Calculated properties

SnAu2Pd5 [I4/mmm] | DFT-r2SCAN | modulus of elasticity in shear 48 GPa | Young's modulus E 133 GPa
MnIr5 [P2/m] | DFT-r2SCAN | total magnetic moment per atom 0.0 μB per atom
Nb5Cu4Si4 [I4/m] | the RPA on the bulk modulus (on r2SCAN's orbitals) | bulk modulus K calculated within the RPA 194 GPa
SnGe2O6 [C2/c] | a photovoltaic cell's simulation (drift-diffusion, with HSE06's gap and AMSET on r2SCAN's bands) | monochromatic cell efficiency η at 405 nm 0.00 %
Sb4Se3S3 [Pmc2_1] | diffusion Monte Carlo on cohesion (with LDA's fixed nodes) | DMC atomization energy per atom 2.985 eV/atom
Nb2TeSe2 [P2_1/m] | DFT-r2SCAN | calculated density 7.01 g/cm³ | E_compound − E_competing phases 11 meV per atom | cohesive energy 4.91 eV/atom | DOS at EF 0.48 per eV per atom
W2B [I4/mcm] | DFT-r2SCAN | formation enthalpy -0.3 eV/atom [expt.: formation enthalpy -65.3 kJ/mol (tetragonal C16 CuAl2-type, 298 K)]
Ga2FeSe4 [P-42m] | r2SCAN+DMFT at 600 K with a fixed double counting, paramagnetic | largest DMFT instantaneous local moment m_inst along the spin quantisation axis 3.50 Bohr magnetons | maximum persistent local magnetic moment along one axis in the paramagnetic state (DMFT) 3.44 Bohr magnetons
Gd2S3-type Y2O3 [Pnma] | DFT-r2SCAN | V/N 13 Å3/atom [expt.: Y2O3 (Ia-3): volume 14.87 Å³/atom (diffraction)]
Sr(VO)2(PO4)2 [Fdd2] | r2SCAN+U (remark: the magnetic order is undecided) | maximum local magnetic moment 0.75 Bohr magnetons | μ0M 0.14 T | E(lowest non-FM order) − E(FM) 0.0 meV per magnetic atom [expt.: ordered moment 0.9 μB (powder, for V, 1.8 K, saturation magnetization per V)]
WCs2Se4(001) slab [Pnma] | r2SCAN+rVV10 | specific surface energy 0.2 J/m2
Fe2MoAl [Fm-3m] | DFT-r2SCAN | modulus of elasticity in shear 94 GPa | Young's modulus E 236 GPa
GaIr2SrSi [I4mm] | DFT-r2SCAN | V/N 18 Å3/atom
TiLi5As3(001) slab [P2_1/c] | DFT-r2SCAN | specific surface energy 0.6 J/m2
ZnRh [Pm-3m] | DFT-r2SCAN | modulus of elasticity in shear 84 GPa | Young's modulus E 221 GPa
TiZrC [Imma] | DFT-r2SCAN | total magnetic moment per atom 0.0 μB per atom
Ni3K2F8 [C2/m] | r2SCAN+U | modulus of elasticity in shear 18 GPa | Young's modulus E 49 GPa
CdMoTi2 [P4/mmm] | DFT-r2SCAN | calculated density 7.33 g/cm³ | E_compound − E_competing phases -24 meV per atom | cohesive energy 4.15 eV/atom | DOS at EF 0.82 per eV per atom
Sn2Nd2O7 [Fd-3m] | DFT-r2SCAN | V/N 14 Å3/atom
Ni4MgY [F-43m] | PBEsol+DMFT at 600 K with a fixed double counting, paramagnetic | DMFT gap in the paramagnetic phase 0.0 eV | DMFT mass renormalization 1.49 | Sommerfeld parameter γ per f.u. in dynamical mean-field theory (DMFT) 14.2 mJ/(mol K²) | largest DMFT instantaneous local moment m_inst along the spin quantisation axis 0.99 Bohr magnetons | maximum persistent local magnetic moment along one axis in the paramagnetic state (DMFT) 0.10 Bohr magnetons
NiBa3Sb2O9(10-12) slab [P-3m1] | DFT-r2SCAN | E_vac − E_VBM 5.3 eV
ZnCrO5P [C2/c] | r2SCAN+U | computed minimum direct band gap 2.71 eV
CrAlF5 [Immm], u: 8.4, double counting: following, bands: r2scan, kelvin: 600 | r2SCAN+DMFT at 600 K with U = 8.4 eV, paramagnetic | DMFT gap in the paramagnetic phase 5.47 eV | maximum persistent local magnetic moment along one axis in the paramagnetic state (DMFT) 3.96 Bohr magnetons | largest DMFT instantaneous local moment m_inst along the spin quantisation axis 3.97 Bohr magnetons
SnTi3(221) slab [Pm-3m] | DFT-r2SCAN | WF 3.9 eV
Ir4Fe [I4/m] | DFT-r2SCAN | magnetisation μ_0M computed with the r²SCAN functional 0.00 T
Ga3Co2Ti3 [P6_3/mcm] | DFT-PBEsol | formation enthalpy -0.4 eV/atom
β-SiB3 | DFT-r2SCAN | bulk elastic modulus 163 GPa
Mn2NiTl2O6 [R-3] | DFT-HSE06 | computed bandgap 3.0 eV
SnInZr [I4_1/amd] | DFT-r2SCAN | modulus of elasticity in shear 45 GPa | Young's modulus E 116 GPa
Ga4Fe3Sc2 [Fmmm] | DFT-r2SCAN | calculated density 6.43 g/cm³ | E_compound − E_competing phases 61 meV per atom | cohesive energy 4.08 eV/atom | DOS at EF 0.53 per eV per atom
Mo6CeS8 [R-3] | DFT-HSE06 | computed bandgap 0.0 eV
WK2Cl6 [I4/mmm] | DFT-r2SCAN | calculated density 3.25 g/cm³ | E_compound − E_competing phases -23 meV per atom | cohesive energy 3.57 eV/atom